Calculated properties

CdAl$_{4}$As$_{4}$S (space group R3m) / r²SCAN / formation enthalpy: -0.68 eV per atom
Cs3Bi2Br9 (space group P-3m1) / r²SCAN / volume: 39.7 Å³/atom; vs measured: volume = 38.79 Å³/atom (diffraction)
WMo$_{3}$SeTe$_{7}$ (space group P3m1), biaxial ε$_{∥}$ = +1.5%, (0001) plane / rVV10 (remark: doubtful: the gap is so narrow that the bands may be inverted) / conduction-band effective mass: 0.51 m_e
spinel CdAl$_{2}$O$_{4}$ (space group Fd$\bar{3}$m) / GGA-PBEsol / a: 8.394 Å / density ρ: 5.175 g/cm³ / mean nearest-neighbor separation: 1.968 Å / shortest O nearest-neighbour distance: 1.944 Å / d$_{max}$ from O to its first coordination shell: 2.111 Å
ordered Sc$_{0.8}$Ga$_{0.2}$N (space group R$\bar{3}$m) / PBE0 / calculated energy gap: 2.04 eV
GeSiN$_{2}$O (space group Cm), under biaxial strain of -2.25% in the (100) plane, other dimensions fixed / HSE06 / calculated lowest direct band-gap energy E$_{dir}$: 6.064 eV
hexagonal GeSb4Te7 (space group P-3m1), +2.4% biaxial strain in the (0001) plane / r2SCAN+rVV10 / elastic strain energy: 8.521 meV atom⁻¹ / direction-averaged in-plane stress σ$_{ip}$ (positive for tension): 1.749 GPa
Cd4SSeTe2 (space group P3m1) / mBJ / hole eff. mass (directional harmonic avg.): 0.417 m_e
LiLa$_{4}$CrO$_{8}$ (lithium lanthanum chromium oxide) (space group Cmmm) / r²SCAN / net spin moment: 0.00 μB per atom
Li$_{2}$SiO$_{3}$ (space group Cmc2$_{1}$), under biaxial strain of -3.6% in the (001) plane, other dimensions fixed / LDA / conduction-band effective mass: 0.58 m_e
B1 PbSe, 1 GPa / GFN1-xTB (tight binding) / volume: 25.7 Å³/atom; vs measured: PbSe (Fm-3m) at ambient pressure: volume = 28.45 Å³/atom (120 K, diffraction)
Mo$_{3}$VS$_{8}$ (molybdenum vanadium sulfide) (space group Imm2), [100], [001] shear strain component = +4.5% / GFN1-xTB (tight binding) / average DOS within approximately ±0.4 eV of the Fermi level: 0.420 states/eV per atom
LaInV$_{2}$O$_{8}$ (lanthanum indium vanadium oxide) (space group I$\bar{4}$m2) / PET-MAD-S 1.6 (machine-learned potential) / volume: 13.7 Å³/atom
TiBi$_{2}$S$_{6}$ (titanium bismuth sulfide) (space group Fdd2) / LDA (remark: doubtful: it relaxed to a cell whose proportions differ from the given one's by over 8%) / conduction-band effective mass: 0.28 m_e
ordered Hf$_{0.5}$Ti$_{0.5}$O$_{2}$ (space group P2$_{1}$), uniaxially strained by +1% along [100] / GGA-PBE / calculated lowest direct band-gap energy E$_{dir}$: 2.563 eV
ordered PbS$_{0.2}$Te$_{0.8}$ (space group I4/mmm), 2 GPa / GGA-PBE / volume: 32.4 Å³/atom
CoGe (cobalt germanide) (space group Pm$\bar{3}$m) / GGA-PBEsol / net spin moment: 0.38 μB per atom
zincite (ZnO), uniaxially strained by -1% along [0001] / r²SCAN / calculated lowest direct band-gap energy E$_{dir}$: 1.181 eV; vs measured: unstrained ZnO (P63mc): band gap = 3.35 eV (300 K)
ordered Ge$_{0.125}$Si$_{0.875}$C (space group R3m), biaxial ε$_{∥}$ = +0.8%, (0001) plane / GFN1-xTB (tight binding) / conduction-band effective mass: 0.58 m_e
Y$_{3}$TlZnP$_{4}$ (yttrium thallium zinc phosphide) (space group P$\bar{4}$3m) / SevenNet-0 (machine-learned potential) / modulus of rigidity (Hill average): 6.34 GPa / Young's modulus (Voigt–Reuss–Hill average): 18.13 GPa / C$_{11}$: 61.41 GPa / C$_{12}$: 33.72 GPa / C$_{44}$: 3.53 GPa
Ge$_{5}$Si$_{2}$C (space group P3m1) / GFN1-xTB (tight binding) / average DOS within approximately ±0.2 eV of the Fermi level: 0.099 states/eV per atom
ordered Ti$_{0.5}$Zr$_{0.5}$S$_{2}$ (space group P$\bar{3}$m1) / LDA / volume: 19.0 Å³/atom
Mn$_{2}$P$_{2}$O$_{7}$ (space group P2$_{1}$/c) / LDA (remark: not the ground state) / hole eff. mass (directional harmonic avg.): 1.639 m_e / largest on-site spin moment: 4.461 Bohr magnetons
InAl$_{2}$Sb$_{3}$ (indium aluminum antimonide) (space group P3m1), 3 GPa / PBEsol+SOC (remark: doubtful) / conduction-band effective mass: 0.33 m_e